Calculated properties

Compound & Space group & Case & Functional & Remark & Result & experiment \\
\hline
CsLi$_3$S$_2$ & P$\bar{3}$m1, #164 & (0001)-plane biaxial strain: +1% & r2SCAN+SOC & - & hole eff. mass (directional harmonic avg.) 2.802 mₑ & - \\
Cd$_2$SeTe & P3m1, #156 & - & PBE & without LO-TO splitting & highest-frequency Γ mode without LO–TO splitting 164 cm⁻¹ & - \\
Mg$_2$TiSiO$_6$ & R3, #146 & under an applied pressure of 3 GPa & GW (G0W0@PBE) & - & computed bandgap 5.78 eV & - \\
RbCs$_4$I$_3$Br$_2$ & P4/mmm, #123 & - & PBE & - & hole eff. mass (directional harmonic avg.) 1.293 mₑ & - \\
LaTaFe4Si4 & C2/m & - & PBE & - & density of states N(E) averaged over approximately E$_F$ ± 0.2 eV 0.837 states/eV per atom & - \\
Ge3TiO8 & P2/m & - & r²SCAN & - & m$_e$* 0.59 mₑ & - \\
Ni$_3$Ag$_2$CuSn$_2$ & Pmm2, #25 & (001)-plane biaxial strain: +3% & r²SCAN & - & average volume per atom 14.8 Å³/atom & - \\
Bi$_2$TeSe & P3m1, #156 & - & PET-OMAD-S+D3(BJ) (machine-learned potential) & - & c$_{44}$ 37.93 GPa & - \\
Ca$_2$Sc$_2$CAs$_2$ & P$\bar{6}$m2, #187 & - & HSE06 & - & computed bandgap 0.16 eV & - \\
TlGaSSe & - & isolated sheet & PBEsol & doubtful & VBM depth below vacuum 5.07 eV & - \\
Ca2Ti2MnO8 & C2/m & +2% biaxial strain in the (001) plane & r²SCAN & - & magnetic moment 0.23 Bohr magnetons per atom & - \\
MnZn & Pm-3m & - & optB86b-vdW & without LO-TO splitting & highest-frequency Γ mode without LO–TO splitting 245 cm⁻¹ & - \\
ScRuZn2 & Fm-3m & - & PBE & - & lowest optical-branch frequency at the BZ center (negative for an imaginary mode) 130.9 cm⁻¹ & - \\
TiNbSi2 & P4/mmm & - & PBE & - & ρ$_{0λ}$ averaged over transport directions 12.60 10⁻¹⁶ Ω m²; in-plane ρλ product 12.76 10⁻¹⁶ Ω m²; c-axis resistivity scaling figure of merit (ρ$_{0λ}$) 12.30 10⁻¹⁶ Ω m²; polycrystalline Poisson's ratio ν (Hill average) 0.353 & - \\
Al3B5N8 & Pmm2 & at 3 GPa & rev-vdW-DF2 & - & maximum first-shell bond length around nitrogen 1.711 Å; ΔV/V$_0$ -6.583 % & - \\
InGaSe$_2$ & - & isolated sheet, biaxial strain ε$_∥$ = +0.75% & optB86b-vdW & doubtful & VBM depth below vacuum 5.97 eV & - \\
RuScLa2O6 & #123 & - & PBEsol & - & magnetic moment 0.07 Bohr magnetons per atom & - \\
Al$_5$P$_4$As & R3m, #160 & - & PBE & - & crystallographic density D$_x$ 2.592 g cm⁻³; average nearest-neighbour interatomic distance 2.392 Å; cell parameter a 3.925 Å; lattice parameter c 48.07 Å; average Al-site bond length (4 nearest neighbors) 2.404 Å & - \\
GdCo8P5 & Pmmn & - & PBE+U & - & magnetic moment 0.55 Bohr magnetons per atom & - \\
KRhIn & F$\bar{4}$3m, #216 & - & SevenNet-0 (machine-learned potential) & - & lowest optical-branch frequency at the BZ center (negative for an imaginary mode) 103.8 cm⁻¹ & - \\
europium iron arsenide (EuFe$_2$As$_2$) & I4/mmm, #139 & - & MACE-MPA-0 (machine-learned potential) & - & average volume per atom 16.6 Å³/atom & volume 18.50 Å³/atom (diffraction) \\
gallium monoarsenide (GaAs) & - & isolated sheet & LDA & - & VBM depth below vacuum 5.40 eV & - \\
titanium orthosilicate (TiSiO$_4$) & C2, #5 & - & PBEsol & - & computed min. direct gap 3.701 eV & - \\
B2 nickel monoaluminide & - & - & PBE & - & c$_{44}$ 117.2 GPa; polycrystalline Poisson's ratio ν (Hill average) 0.304; v$_L$ (polycrystal) 6.585 km/s; S-wave velocity of the polycrystalline material 3.494 km/s; Debye temperature from elastic constants 506.2 K & C44 116.8 GPa (single crystal), Poisson's ratio 0.307 \\